Simulation summary

Crystal & Symmetry & System & lab value & Theory & Remark & Result \\
\hline
Si: the Si(001) surface with 3 Cl, 1 P and 1 Si added, structure 082105 & - & - & - & DFT (r2SCAN) & - & energy relative to the initial configuration -1.89 eV \\
GeO2, doped with 10^15 cm⁻³ In, grown at 1000 °C with anion share 0.9 and 10^0 bar of hydrogen, annealed at 1000 °C & - & - & - & VASP (PBEsol with hybrid band edges) & hydrogen from H2 or its compound with the anion, whichever gives it the lower chemical potential & acceptor ionization energy EA 0.112 eV \\
FeMnTaSi & F-43m & - & - & TASK & - & calculated Eg,dir^TASK − Eg,fund^TASK 0.19 eV \\
Sn2CuPtLa & P4/nmm & - & - & DFT (r2SCAN) & - & volume 22.2 Å³ per atom \\
MoBS3 & P-3m1 & (0001)-oriented surface & - & r2SCAN+rVV10 & - & surface energy 0.13 J m⁻² \\
rhombohedral holmium oxyfluoride & - & ion: Cu, by: interstitial, directions: 1 & - & r2SCAN (on a learned potential's structures, which DFT didn't relax again where its forces were small, with any size correction from that potential's own relaxations) & - & Cu interstitial migration barrier 2.27 eV \\
ScS2 & Immm & (011)-oriented surface & - & DFT-PBE & - & ionization potential 5.86 eV \\
EuCa2Na2 & P-3m1 & - & - & r2SCAN+rVV10 & - & enthalpy of formation 0.03 eV per atom \\
IrB3S3 & Cm & compare: mixture & - & RPBE & - & volume calculated with the RPBE functional 12.53 Å³ per atom; RPBE formation energy -0.200 eV per atom \\
NiAs-type PtSb & - & - & - & r2SCAN+rVV10 & - & magnetization M 0.00 μB per atom \\
Pt2ScPr2 & R-3 & - & - & DFT (r2SCAN) & 4f moments left out & magnetization M 0.00 μB per atom \\
half-Heusler IrZrSb & - & - & smallest direct gap 1.9 eV (powder, diffuse reflectance) & hybrid DFT (HSE06) & - & calculated minimum direct energy gap 2.52 eV \\